crystal; symmetry; theory; lattice constant a [Å]; lattice constant c [Å]; density [g/cm³]; mean distance to the nearest neighbour [Å]; measured
Al3PAs2; I-4m2; DFT-PBEsol; 3.970; 16.80; 3.282; 2.420; -
TaMoN; P4/nmm; DFT-PBEsol; 3.068; 7.752; 13.24; 2.169; a = 3.081, c = 7.8 Å (diffraction)